How well do first-principles methods describe Cd2V2O7 (P-1)?

Volume
- calculated, r2SCAN meta-GGA: 12.8 Å³/atom
- expt.: 12.79 Å³/atom (296 K, diffraction)